Computed values

Al4TiSnO10 (Amm2) / MACE-MPA-0 (machine-learned potential) / volume: 11 Å³/atom
potassium dithiomolybdate (C2/c, #15) / SevenNet-l3i5 (machine-learned potential) / volume: 25 Å³/atom
GaB₄As₃Sb₂ (R3m, #160) / DFT (r2SCAN) / volume: 18 Å³/atom
Hf₂PdAg (Fm3̄m, #225) / DFT (r2SCAN) (remark: doubtful) / volume: 19 Å³/atom
RbLiS (P6̄m2, #187) / DFT (PBEsol) / volume: 24 Å³/atom [experiment: RbLiS (P4/nmm): volume = 23.67 Å³/atom (diffraction)]
ZnReO₃ (R3̄, #148) / hybrid DFT (HSE06) / volume: 10 Å³/atom
AsCl₂Br (P1, #1), at p = 8 GPa / HSE06+D3 / volume: 23 Å³/atom
Zr₂GaSb₃ (P4̄m2, #115) / r²SCAN-L / volume: 23 Å³/atom
PbMgS₂ (C2/m, #12) / rVV10 (remark: doubtful: it relaxed to a cell whose proportions differ from the given one's by over 8%) / volume: 23 Å³/atom
Ba₄CuAuO₄Cl₂ (C2/m, #12) / DFT (PBEsol) / volume: 25 Å³/atom
MgZnPb2As4 (I-4) / DFT (r2SCAN) / volume: 28 Å³/atom
WPtRh (I4mm, #107) / HSEsol / volume: 14 Å³/atom
KTlSi (P6̄m2, #187) / PET-MAD-S 1.6 (machine-learned potential) / volume: 32 Å³/atom
ordered Sc₀.₇₅Ga₀.₂₅N (Pmmm, #47) / DFT (r2SCAN) / volume: 11 Å³/atom
Hf₃S₅Te (P3m1, #156) / rVV10 / volume: 24 Å³/atom
HfRhCuSn (F4̄3m, #216) / SevenNet-0 (machine-learned potential) / volume: 17 Å³/atom
ZrCu₂In (Fm3̄m, #225), at p = 8 GPa / DFT-LDA / volume: 15 Å³/atom [experiment: ZrCu2In (Fm-3m) at ambient pressure: volume = 16.15 Å³/atom (diffraction)]
Li2SnGeBr6 (R3) / DFT (PBEsol) / volume: 27 Å³/atom
V₂CuC (R3̄m, #166) / DFT (PBEsol) / volume: 11 Å³/atom
Sc₃Sb₂S (Immm, #71) / SOGGA11 / volume: 23 Å³/atom
Al7GaP3As4Sb (Pm) / DFT (PBEsol) / volume: 23 Å³/atom
wurtzite beryllium oxide / DFT (r2SCAN) / volume: 7 Å³/atom [experiment: volume = 6.90 Å³/atom (diffraction)]
Sc₂Pd₂Zn (Immm, #71) / DFT (PBEsol) / volume: 18 Å³/atom
ordered Mg₀.₄Zn₀.₆S (R3m, #160) / DFT (PBEsol) / volume: 20 Å³/atom
AgNaSn₂Br₆ (R3, #146) / DFT (r2SCAN) / volume: 34 Å³/atom
Ta₂Nb₂W₄BC₃ (Cm, #8) / DFT (r2SCAN) / volume: 13 Å³/atom
InGa5Se5S (Cm), at 3 GPa / rVV10 / volume: 24 Å³/atom
Mg5ZnO6 (P-3m1) / PET-OMat-S (machine-learned potential) / volume: 10 Å³/atom
ordered In₀.₅Al₀.₅P (P4̄m2, #115), (110) plane strained biaxially by +1% / DFT-LDA / volume: 22 Å³/atom
Pb2SnS2Te (P-3m1), +1.2% uniaxial strain along [0001] / DFT (r2SCAN) / volume: 29 Å³/atom
OsBi₂ (Pnnm, #58) / SevenNet-l3i5 (machine-learned potential) / volume: 24 Å³/atom
BaSrLa₂Au₈ (Immm, #71) / DFT (PBEsol) / volume: 25 Å³/atom